Computed values

alpha′-FeCo by GGA-PBEsol -> average volume per atom 11.0 Å3/atom; vs experimental value: volume 11.66 Å³/atom (diffraction)
Ag2In2Bi (Cm) by PET-OMAD-S (machine-learned potential) -> average volume per atom 22.5 Å3/atom
Na₂TaNbO₆ (R3) by GGA-PBE -> average volume per atom 12.3 Å3/atom
InGa₂P₃ (I-4m2), (110) plane strained biaxially by +2.25% by GGA-PBEsol -> average volume per atom 22.2 Å3/atom
WSSe (P-3m1) by PET-MAD-S 1.6+D3(BJ) (machine-learned potential) -> average volume per atom 19.3 Å3/atom
BiSbTe3 (P3m1), at 1 GPa by r2SCAN+D3(BJ) -> average volume per atom 32.8 Å3/atom
YNbCS (R3m) by r²SCAN -> average volume per atom 15.9 Å3/atom
Zn5SSe3Te (Imm2) by DFT-LDA -> average volume per atom 22.6 Å3/atom